Computed values

Compound & Space group & Theory & Result & experiment \\
\hline
Al₂Cu & P-3m1 & DFT-PBEsol & density of states within about 0.4 eV of the Fermi level 0.273 states/eV per atom & - \\
B2 CsCl & - & PET-OMAD-S (machine-learned potential) & volume 33.5 Å³ per atom & volume 35.04 Å³/atom (diffraction) \\